Calculations on LiVOF₃ [P1̄] with r²SCAN+U+rVV10 (remark: the magnetic order is undecided) yield a maximum on-site magnetic moment of 1.27 μB, a μ_0M of 0.16 T, a magnitude of the spin polarisation P at the Fermi energy of 100 % and an energetic preference for ferromagnetism over the lowest-lying alternative ordering of 1 meV per magnetic atom.

Experiment gives Cd2Mn3O8 (C2/m) a volume of 11.22 Å³/atom (diffraction). With DFT (r2SCAN), we obtain for Cd₂Mn₃O₈ [C2/m] a volume of 11.2 Å^3/atom.